Simulation summary

- Hf2Pt2S7Se [Cm]: PET-MAD-S 1.6 (machine-learned potential) Hill shear modulus 24.47 GPa, Young's modulus (Voigt–Reuss–Hill average) 61.83 GPa, VRH Poisson's ratio 0.263, aggregate compressional wave velocity V_P 3.385 km s⁻¹, polycrystalline transverse sound velocity 1.919 km s⁻¹, Debye temperature from elastic constants 227.2 K
- LaBiGa2O6 [P-3m1, #164]: SevenNet-0 (machine-learned potential) Hill shear modulus 39.50 GPa, Young's modulus (Voigt–Reuss–Hill average) 108.5 GPa, C11 164.8 GPa, C12 122.7 GPa, C13 131.0 GPa, C33 207.2 GPa
- herzenbergite (tin monosulfide): DFT-LDA Hill shear modulus 27.99 GPa, Young's modulus (Voigt–Reuss–Hill average) 70.60 GPa, VRH Poisson's ratio 0.261, aggregate compressional wave velocity V_P 3.983 km s⁻¹, polycrystalline transverse sound velocity 2.264 km s⁻¹; vs experiment: shear modulus 23.1 GPa (at room temperature, from the speeds of sound, on a sintered polycrystal), Young's modulus 39.6 GPa (ultrasonic pulse echo), Poisson's ratio 0.37 (ultrasonic pulse echo), longitudinal speed of sound 3715 m/s (ultrasonic pulse echo), transverse speed of sound 1701 m/s (ultrasonic pulse echo)
- BaSrRuTiO6 [P4/nmm, #129]: MACE-MPA-0 (machine-learned potential) Hill shear modulus 77.69 GPa, Young's modulus (Voigt–Reuss–Hill average) 201.3 GPa, highest Γ-point phonon frequency of the simulation cell 733.1 cm^-1, energy relative to the ordered F-43m structure 21.21 meV per atom
- Pb2HfNbO6 [P4/mmm, #123]: MACE-MPA-0 (machine-learned potential) Hill shear modulus 55.66 GPa, Young's modulus (Voigt–Reuss–Hill average) 150.1 GPa, C11 238.2 GPa, C12 153.7 GPa, C13 103.9 GPa, C33 285.6 GPa
- Mg3SiGe2N6 [P31c, #159]: PET-OMat-S (machine-learned potential) Hill shear modulus 77.06 GPa, Young's modulus (Voigt–Reuss–Hill average) 193.7 GPa, highest Γ-point phonon frequency of the simulation cell 991.2 cm^-1, E_rel (reference: P31m ordering, 67% unlike pairs) 2.792 meV per atom
- Ca2TiZrO6 [P4/mmm, #123]: r2SCAN meta-GGA Hill shear modulus 100.6 GPa, Young's modulus (Voigt–Reuss–Hill average) 254.4 GPa, C11 310.5 GPa, C12 144.2 GPa, C13 88.76 GPa
- Ca2GaSbO6 [P4/mmm, #123]: r2SCAN meta-GGA (remark: doubtful: the cell is unstable against strain in DFT) Hill shear modulus 84.50 GPa, Young's modulus (Voigt–Reuss–Hill average) 218.3 GPa, C11 359.6 GPa, C12 95.93 GPa, C13 95.75 GPa, C33 286.0 GPa
- hcp iron: PET-MAD-S 1.6 (machine-learned potential) Hill shear modulus 158.8 GPa, Young's modulus (Voigt–Reuss–Hill average) 398.0 GPa, C11 490.8 GPa, C12 154.4 GPa, C13 144.5 GPa, C33 550.3 GPa; vs experiment: Fe (Im-3m): shear modulus 81.6 GPa (293 K); Fe (α, Im-3m): Young's modulus 210 GPa (293 K)
- TaTi2C2Si [P3m1, #156]: MACE-MPA-0 (machine-learned potential) Hill shear modulus 138.6 GPa, Young's modulus (Voigt–Reuss–Hill average) 341.5 GPa, C11 410.2 GPa, C12 138.4 GPa, C13 126.3 GPa, C33 322.1 GPa
- Ti3V3Al2C4 [P-3m1, #164]: SevenNet-l3i5 (machine-learned potential) Hill shear modulus 72.46 GPa, Young's modulus (Voigt–Reuss–Hill average) 187.2 GPa, C11 301.9 GPa, C12 125.8 GPa, C13 90.43 GPa, C33 184.1 GPa
- wurtzite indium phosphide: DFT-LDA Hill shear modulus 33.42 GPa, Young's modulus (Voigt–Reuss–Hill average) 86.66 GPa, C11 119.4 GPa, C12 52.29 GPa, C13 39.35 GPa; vs experiment: InP (F-43m): shear modulus 33 GPa, Young's modulus 86 GPa
- TeMoO6 [P4mm]: GGA-PBE Hill shear modulus 102.5 GPa, Young's modulus (Voigt–Reuss–Hill average) 253.2 GPa, C11 321.2 GPa, C12 179.9 GPa, C13 34.68 GPa
- Pt (platinum): MACE-MPA-0 (machine-learned potential) Hill shear modulus 49.09 GPa, Young's modulus (Voigt–Reuss–Hill average) 138.2 GPa, C11 292.8 GPa, C12 228.8 GPa, C44 65.45 GPa; vs experiment: shear modulus 61 GPa (fcc), Young's modulus 172 GPa (in tension), C11 346.7 GPa (single crystal, 300 K), C12 251 GPa (cubic, single crystal, 298 K), C44 73.4 GPa (single crystal, 300 K, inelastic X-ray scattering)
- CaMg14Ta [P-6m2]: PET-OMAD-S (machine-learned potential) Hill shear modulus 19.96 GPa, Young's modulus (Voigt–Reuss–Hill average) 51.17 GPa, C11 67.42 GPa, C12 36.03 GPa, C13 15.89 GPa, C33 81.56 GPa
- NbTa2CN2 [P-6m2, #187]: PET-OMAD-S (machine-learned potential) Hill shear modulus 174.2 GPa, Young's modulus (Voigt–Reuss–Hill average) 436.5 GPa, C11 500.1 GPa, C12 167.9 GPa, C13 169.0 GPa, C33 660.9 GPa
- rock salt sodium fluoride [Fm-3m, #225]: PBE+D4 Hill shear modulus 31.19 GPa, Young's modulus (Voigt–Reuss–Hill average) 76.89 GPa, C11 99.44 GPa, C12 22.15 GPa, C44 27.02 GPa; vs experiment: shear modulus 30.7 GPa, Young's modulus 76.99 GPa (NaCl structure, polycrystal, 298 K, Voigt-Reuss-Hill average of single-crystal constants, from single-crystal elastic constants), C11 108.5 GPa (4.2 K), C12 24.4 GPa (single crystal, 298 K), C44 28 GPa (single crystal, 298 K, adiabatic)
- Al4P2AsSb [R3m, #160]: MACE-MPA-0 (machine-learned potential) Hill shear modulus 34.13 GPa, Young's modulus (Voigt–Reuss–Hill average) 89.56 GPa, C11 132.3 GPa, C12 56.07 GPa, C13 49.44 GPa, C33 139.9 GPa
- Sc2AlN3 [I4/mmm, #139]: GGA-PBE Hill shear modulus 154.9 GPa, Young's modulus (Voigt–Reuss–Hill average) 370.2 GPa, C11 418.8 GPa, C12 53.58 GPa, C13 126.7 GPa
- Ta2MoOs [Fm-3m, #225]: PET-OMat-S (machine-learned potential) Hill shear modulus 123.8 GPa, Young's modulus (Voigt–Reuss–Hill average) 320.1 GPa, C11 467.2 GPa, C12 152.2 GPa, C44 105.4 GPa, VRH Poisson's ratio 0.293
- Cs2ZnSnI6 [P4/m, #83]: PET-OMat-S (machine-learned potential) Hill shear modulus 6.64 GPa, Young's modulus (Voigt–Reuss–Hill average) 17.67 GPa, C11 28.39 GPa, C12 13.97 GPa, C13 10.93 GPa, C33 29.16 GPa
- HoPtBi [P4_2/mmc, #131]: SevenNet-0 (machine-learned potential) Hill shear modulus 20.97 GPa, Young's modulus (Voigt–Reuss–Hill average) 58.43 GPa, C11 106.8 GPa, C12 82.61 GPa, C13 76.29 GPa, C33 144.1 GPa
- PbGe2SeTe2 [P3m1, #156]: MACE-MPA-0 (machine-learned potential) Hill shear modulus 12.80 GPa, Young's modulus (Voigt–Reuss–Hill average) 33.48 GPa, C11 61.93 GPa, C12 19.98 GPa, C13 19.88 GPa, C33 31.74 GPa
- LiAuB2C2 [P-3m1]: MACE-MPA-0 (machine-learned potential) (remark: doubtful: it relaxed to a cell whose proportions differ from the given one's by over 8%) Hill shear modulus 29.17 GPa, Young's modulus (Voigt–Reuss–Hill average) 77.08 GPa, C11 293.4 GPa, C12 120.2 GPa, C13 10.72 GPa, C33 47.70 GPa